[r2SCAN+D3, with HSE06's ε∞] thortveitite-type Mn2P2O7 (C2/m) (remark: D3 may have made this false): static k value = 9; vs expt.: static permittivity 7.34 (powder, microwave dielectric measurement)
[CAM-B3LYP] SrMgF4 (P21), on the r2SCAN structure: calculated Eg^dir = 12.31 eV
[revPBE] Ti2SnC MAX phase: C33 = 245 GPa, C44 = 88.7 GPa, C66 = 86.3 GPa
[HSE06 with spin-orbit coupling] gamma-CsPbI3, lattice parameters and atomic positions from r2SCAN+rVV10: calculated VBM–CBM gap = 1.2 eV
[GGA-PBEsol] IrAs3 (Im-3): formation energy from the elements = -0.4 eV per atom
[MS2] kyawthuite (BiSbO4): a = 12.029 Å, length of lattice vector b = 4.923 Å, lattice constant c = 5.505 Å, β angle = 105.28 °; vs expt.: b = 4.889 Å (powder XRD, on the paper's own axes)
[PBE+D3] HoFeO3 perovskite (remark: in its own antiferromagnetic order; 4f moments left out): total magnetic moment per atom = 0.0 μB per atom; vs expt.: saturation moment per atom 0.0082 μB (orthoferrite, in a saturating field, weak ferromagnetic moment of canted antiferromagnet)
[revPBE+D3] NaV2O5 (Pmmn, no. 59): calculated Eg^dir = 0.83 eV; vs expt.: optical gap 0.9 eV (single crystal, 300 K, ellipsometry)
[HSE] monoclinic Ag3VO4: a = 10.678 Å, length of lattice vector b = 5.085 Å, lattice constant c = 10.191 Å, β angle = 116.95 °; vs expt.: a = 10.188, b = 4.975, c = 10.201 Å (single crystal, 153 K, single-crystal X-ray diffraction, on the paper's own axes)
[GGA-PBE] B2 IrAl (Pm-3m, no. 221): a = 3.016 Å; vs expt.: a = 2.988 Å (polycrystal, X-ray diffraction)
[r2SCAN+rVV10] Sc5Si3 (P63/mcm): formation energy from the elements = -0.8 eV per atom; vs expt.: formation enthalpy -719.1 kJ/mol (solute-solvent drop calorimetry at 1473 K)
[r2SCAN, at 300 K with vibrations] C16 CuAl2: volume per atom = 15 Å^3/atom; vs expt.: volume 14.96 Å³/atom (diffraction)
[r2SCAN+D3] α-CsCl (Pm-3m, no. 221): νTO(Γ) = 101 1/cm; vs expt.: zone-centre TO phonon 101 cm⁻¹ (CsCl type)
[HSE] CdCl2-type CoCl2: calculated Eg^dir = 4.31 eV; vs expt.: optical gap 3.35 eV (single crystal, charge-transfer absorption edge)
[GGA-PBE] senarmontite (Sb2O3): a = 11.567 Å; vs expt.: a = 11.1 Å (senarmontite (cubic))
[r²SCAN] Cs2HgCl4 (Pnma, no. 62): cohesive energy per atom = 2.68 eV per atom
[G₀W₀@r2SCAN] alpha-NaSbS2, r²SCAN-relaxed geometry: calculated VBM–CBM gap = 2.0 eV; vs expt.: band gap 1.73 eV (monoclinic, powder, 300 K, UV-Vis diffuse reflectance)
[vdW-DF2] fluorite EuF2: C33 = 108 GPa, C44 = 26.8 GPa, C66 = 26.8 GPa; vs expt.: C44 31.7 GPa (fluorite, single crystal, 77 K, ultrasonic)
[r²SCAN] NbN (Fm-3m): formation energy from the elements = -1.1 eV per atom; vs expt.: NbN (phase not stated): formation enthalpy -56.2 kcal/mol (298 K)
[r2SCAN+rVV10] BiPS4 (Ibca, no. 73): volume per atom = 24 Å^3/atom; vs expt.: volume 24.13 Å³/atom (diffraction)
[r2SCANh] CsIO3 (R3m, no. 160), r²SCAN-relaxed geometry: calculated VBM–CBM gap = 4.2 eV; vs expt.: band gap 4.2 eV (powder)
[r2SCAN0] Ca2CuO3 (Immm): a = 3.232 Å, length of lattice vector b = 3.747 Å, lattice constant c = 12.177 Å; vs expt.: a = 3.259, b = 3.779, c = 12.239 Å (diffraction, on the paper's own axes)
[PET-OMat (a learned potential that was trained on PBE), at its own relaxed structure and not DFT's] hexagonal CuSe: volume per atom = 20 Å^3/atom; vs expt.: volume 19.31 Å³/atom (diffraction)
[r²SCAN] α-Li3BO3: volume per atom = 9 Å^3/atom; vs expt.: volume 8.74 Å³/atom (diffraction)
[PBE0] Heusler Co2TiSn: a = 6.084 Å; vs expt.: a = 6.066 Å (L2_1 Heusler, 300 K)
[PBEsol, Reuss's bound at 300 K, on the crystal relaxed again in that] Mg10Si3O14(OH)4 (Pnn2, no. 34): bulk modulus K = 136 GPa; vs expt.: Mg10Si3O14(OH)4 (superhydrous phase B, Pnnm): bulk modulus 142.6 GPa (300 K, pressure derivative 5.8, quartz pressure standard, diamond anvil cell compression)
[r2SCAN, corrected for spin-orbit coupling] Bi4Si3O12 (I-43d): calculated Eg^dir = 4.02 eV; vs expt.: optical gap 4.35 eV (single crystal, transmission cut-off wavelength)
[BLYP] orthorhombic OsB2 (Pmmn, no. 59): formation energy from the elements = -0.1 eV per atom
[PBE+D3] α-SnSe: ε∞ = 22.7; vs expt.: electronic permittivity 18 (single crystal, along b, 295 K, far-infrared reflectance)
[HSEsol] monoclinic CsH2PO4 (P21/m, no. 11): bulk modulus K = 25 GPa
[r2SCAN+D3] Nb2SnC MAX phase: C33 = 281 GPa, C44 = 113 GPa, C66 = 82.1 GPa
[GGA-PBEsol] CsTi3Bi5 (P6/mmm, no. 191): volume per atom = 30 Å^3/atom